DFT results

ordered MgSn$_{0.5}$Si$_{0.5}$O$_{3}$ (R3, rhombohedral) was studied in PBEsol, where its volume equals 10.0 Å^3/atom.
Within PET-OMat-S (machine-learned potential), TiTaRu2 (P4/mmm) (remark: without LO-TO splitting) is found to have a top zone-centre optical mode of 270 cm^-1.
Within MACE-MPA-0 (machine-learned potential), Au4PbBi (F-43m) (-0.8% biaxial strain in the (001) plane) is found to have an energy difference ΔE with respect to the unstrained lattice of 0.444 meV atom⁻¹ and a direction-averaged in-plane stress σ$_{ip}$ (positive for tension) of -0.403 GPa.
CdCl2-type CoCl$_{2}$ (uniaxial [11-20] strain of +1.6%) was studied in vdW-DF-C09 (remark: without LO-TO splitting), where its top zone-centre optical mode equals 274 cm^-1.
Within PBEsol, Cu2FeSiTe4 (Fmm2) is found to have a longest Cu bond length in the first coordination shell of 2.530 angstrom.
Within r2SCAN, SrC$_{2}$-I is found to have a C11 of 90.77 GPa, a C12 of 32.54 GPa, a C13 of 15.87 GPa, a C33 of 185.9 GPa and a C44 of -0.56 GPa.
Within PBEsol0, HgCsSb (P6$_{3}$/mmc, hexagonal) (remark: doubtful: the step to a band edge, which was taken from another method's bands, may not hold here) is found to have a calculated band gap of 0.68 eV.
WSbBr (P-6m2, hexagonal) was studied in MACE-MPA-0 (machine-learned potential) (remark: doubtful: it includes the strain energy of another functional's geometry), where its ΔH$_{f}$ equals 0.29 eV per atom.
TiPbO$_{3}$ (R3m, rhombohedral) (uniaxial [0001] strain of -2%) was studied in PBE, where its calculated direct band gap equals 2.421 eV.
A nanosheet of PtZrS$_{2}$Se$_{2}$ (in-plane uniaxial ε = +3%, ⊥ shortest lattice translation, other dimensions kept constant) was studied in GFN1-xTB (tight binding) (remark: doubtful), where its electron effective mass m* equals 0.62 m_0.
Within r2SCAN, AuLaSb$_{2}$ (P4/nmm, tetragonal) (remark: doubtful: it includes the strain energy of another functional's geometry) is found to have a ΔH$_{f}$ of -0.86 eV per atom.
Within AM05, KBaF3 (Pm-3m) is found to have a volume of 20.4 Å^3/atom.
ThOS (P4/nmm) was studied in LDA, where its volume equals 17.1 Å^3/atom. In the lab, it shows a volume of 17.66 Å³/atom (diffraction).
Ni (treated as non-magnetic) was studied in PBEsol, where its free-carrier plasma energy averaged over all directions equals 6.509 eV, its ⟨ρλ⟩ (orientational average) equals 2.928 10⁻¹⁶ Ω m² and its energy with respect to the ferromagnetically initialized state equals 53.80 meV per Ni atom. In experiments on Ni (Fm-3m), the plasma energy is 4.9 eV and the product of resistivity and mean free path is 18.3 10⁻¹⁶ Ω m² (film, 295 K, by Fuchs' model, Fuchs-Sondheimer fit of resistivity against thickness).
body-centered cubic Ag was studied in PBEsol, where its density of states within about 0.2 eV of the Fermi energy equals 0.279 states/eV per atom, its avg. Fermi velocity v$_{F}$ equals 13.73 10⁵ m/s, its C11 equals 109.9 GPa, its C12 equals 120.5 GPa and its C44 equals 67.29 GPa.
Ti$_{2}$MgNiO$_{6}$ (R3, rhombohedral) was studied in CHGNet 0.3.0 (machine-learned potential), where its incompressibility equals 144 GPa.
MoW$_{2}$Nb (P4mm, tetragonal) was studied in PET-OMat-S (machine-learned potential) (remark: without LO-TO splitting), where its top zone-centre optical mode equals 251 cm^-1.
ordered InP$_{0.5}$Sb$_{0.5}$ (P3m1, trigonal) was studied in PET-OMat-S (machine-learned potential) (remark: without LO-TO splitting), where its top zone-centre optical mode equals 275 cm^-1.
ReSTe (F-43m, cubic) was studied in PBE, where its ΔH$_{f}$ equals -0.37 eV per atom.
L12 Pd3Fe (Pm-3m) was studied in PBEsol, where its total magnetic moment per atom equals 1.08 μB/atom. Experimentally, it has a saturation moment per atom of 1 μB (Cu3Au type, approximate value).
Within PW91, CsCl (Pm-3m) (on the lattice of CsBr) is found to have a calculated direct band gap of 4.546 eV. As measured, unstrained CsCl (CsCl type, Pm-3m) has a band gap of 8.3 eV (mostly low-temperature values).
CoFeMn$_{2}$ (Pmmm, orthorhombic) (+1.5% biaxial strain parallel to (001)) was studied in LDA, where its total magnetic moment per atom equals 1.58 μB/atom.
CeOSe (F-43m, cubic) (constrained to the CeOS lattice) was studied in HSE06, where its calculated direct band gap equals 2.472 eV.
Within PBE, wurtzite AlSb (under +1.5% shear between [11-20] and [0001]) is found to have a calculated direct band gap of 1.009 eV. Experimentally, unstrained AlSb (zincblende, F-43m) has a smallest direct gap of 2.22 eV (298 K, electroreflectance).
Within PBEsol, Sn2GeSiO8 (P1) is found to have a volume of 10.3 Å^3/atom.
ordered Ge$_{0.25}$Si$_{0.75}$O$_{2}$ (C2/m, monoclinic) (biaxially strained by +2% in the (100) plane, cell otherwise fixed) was studied in PBEsol, where its mean distance to the closest neighbouring atom equals 1.803 angstrom, its shortest O–neighbor distance in the first coordination shell equals 1.787 angstrom and its longest O bond length in the first coordination shell equals 1.925 angstrom.
Within PET-MAD-S 1.6 (machine-learned potential), PbInSi (P6$_{3}$/mmc, hexagonal) is found to have a ΔH$_{f}$ of 0.43 eV per atom.
Within r2SCAN, WC-type MoP (-2.4% biaxial strain parallel to (0001)) is found to have a volume of 14.0 Å^3/atom. As measured, unstrained MoP (P-6m2) has a volume of 14.35 Å³/atom (diffraction).
rhombohedral perovskite NbKO$_{3}$ was studied in HSE06, where its calculated direct band gap equals 4.934 eV.
Within MACE-MPA-0 (machine-learned potential), Au$_{3}$Ge (Fm-3m, cubic) (under an applied pressure of 15 GPa) is found to have a C11 of 196.9 GPa, a C12 of 204.9 GPa and a C44 of 31.21 GPa.
HfWN2 (P-6) (+2.4% biaxial strain in the (0001) plane) was studied in PBE, where its calculated band gap equals 0.00 eV.
Within PBEsol, Mn4HgPb (P-6m2) (remark: not the ground state) is found to have a ΔH$_{f}$ of 0.50 eV per atom.